* tetragonal ordered Hf0.5Ti0.5N in P4/nmm, (100) slab, d_slab = 6.3 Å: DFT-PBEsol (remark: doubtful: it includes the strain energy of another functional's geometry) specific surface energy 3.07 J/m^2
* zinc-blende HgTe, (110) slab, d_slab = 6.9 Å: DFT-PBE (remark: doubtful: it includes the strain energy of another functional's geometry) specific surface energy 0.13 J/m^2
* monoclinic CdSn5O6 (cadmium tin oxide) in Pm, two-dimensional (2D) nanosheet, 1-layer slab: PBE+D3(BJ) (remark: doubtful) valence band maximum below the vacuum level 4.77 eV
* tetragonal intermetallic Nb3Ga2 in P4/mbm, point defect V(Ga)^×, 30-site supercell: DFT (LDA) DOS within ~0.4 eV of EF 0.569 states/eV per atom
* MgCd4O5 in Cm: DFT-r2SCAN computed Eg 0.54 eV
* monoclinic NiPS4 in C2/m, two-dimensional (2D) nanosheet, 1-layer slab: r2SCAN+rVV10 (remark: doubtful: differences from other cells or methods may come from unequal k-meshes, smearings or other settings) spin polarization ratio near the Fermi energy 99.85 %
* monoclinic TaZrS4 (tantalum zirconium sulfide) in P2/m: PBE+D3(BJ) volume per atom 19.9 Å3/atom
* tetragonal SnPbGe2 (tin lead germanide) in P-4m2, point defect P(Ge), 6.25% P doping: AM05 DOS within ~0.4 eV of EF 0.139 states/eV per atom
* orthorhombic intermetallic PtSn4 in Ccce, (110) slab, d_slab = 11.2 Å: DFT-PBEsol DOS within ~0.2 eV of EF 0.447 states/eV per atom
* AgInTe2 in I-42d: DFT (LDA) cell length a 6.362 angstrom, length of lattice vector c 12.66 angstrom, density ρ 6.197 g/cm^3, average distance from each atom to its closest neighbor 2.732 angstrom, average distance between In and its 4 nearest neighbours 2.788 angstrom [observed: a = 6.42, c = 12.59 Å (chalcopyrite, 298 K), density = 6.08 g/cm³ (chalcopyrite)]
* trigonal TiSnSi2O8 in P3: DFT-PBEsol density ρ 2.508 g/cm^3, average distance from each atom to its closest neighbor 1.708 angstrom, cell length a 5.332 angstrom, length of lattice vector c 9.433 angstrom, average distance between Ti and its 4 nearest neighbours 1.806 angstrom, average distance between Sn and its 4 nearest neighbours 1.927 angstrom
* Sc5GaN6 in P-3m1, neutral N vacancy (site 3 of 3), 48-atom cell, from the pure elements: DFT-PBEsol (remark: doubtful) E_form 2.09 eV
* monoclinic ordered Mg0.25Zn0.75O in Pm: DFT-r2SCAN cell length a 5.191 angstrom, cell length b 3.252 angstrom, length of lattice vector c 5.617 angstrom, density ρ 4.981 g/cm^3, average distance from each atom to its closest neighbor 1.968 angstrom, lattice parameter β (conventional cell) 90.01 deg
* rhombohedral ordered CoSi0.25Ge0.75 in R3, point defect Zn(Co) (next to 6 Co, 6 Ge and 1 Si), +1% (0001) biaxial strain ({111} of the parent cubic lattice), 6.25% Zn-doped: DFT-PBE cell length a 6.568 angstrom, length of lattice vector c 7.937 angstrom, ⟨dNN⟩ (dopant site, 13-fold coordination) 2.679 angstrom, atomic volume change ΔΩ/Ω0 1.172 %
* tetragonal intermetallic RhCuAl4 in I422, (100) slab, d_slab = 6.0 Å: revPBE DOS within ~0.2 eV of EF 0.629 states/eV per atom
* alpha-CuInSe2, (110) slab, d_slab = 4.1 Å: PET-MAD-S 1.6 (machine-learned potential) specific surface energy 0.36 J/m^2
* thortveitite-type Y2Si2O7: MACE-MPA-0+D3(BJ) (machine-learned potential) volume per atom 13.2 Å3/atom [observed: volume = 12.92 Å³/atom (280 K, diffraction)]
* orthorhombic ordered Ta0.5Nb0.5N in Imm2, (100) slab, d_slab = 5.8 Å: DFT-PBEsol average distance from each atom to its closest neighbor 2.062 angstrom, slab thickness between the outermost nuclei 4.132 angstrom, closest atom–atom distance 1.980 angstrom
* hexagonal ordered In0.5Ga0.5Te in P-6m2: PBE+D3 computed energy gap between occupied and unoccupied states 0.197 eV
* orthorhombic Ba2PdO3 (barium palladium oxide) in Immm, point defect V(Pd)^×, 30-site supercell: DFT-PBE DOS within ~0.4 eV of EF 0.369 states/eV per atom
* MgGeO3 ilmenite: r2SCAN+rVV10 computed Eg 4.29 eV [observed: MgGeO3 (Pbca): optical gap = 5.68 eV (polycrystal, 295 K, diffuse reflectance)]
* karrooite (MgTi2O5), (001) slab, d_slab = 15.2 Å: DFT-PBE valence band maximum below the vacuum level 6.11 eV
* tetragonal ordered Zr0.2Ti0.8N in I4/m, (001) slab, d_slab = 4.3 Å: DFT-PBEsol DOS within ~0.2 eV of EF 0.465 states/eV per atom
* wurtzite AlAs in P63mc, (10-10) slab, d_slab = 13.9 Å: DFT-PBE (remark: doubtful: it includes the strain energy of another functional's geometry) specific surface energy 0.67 J/m^2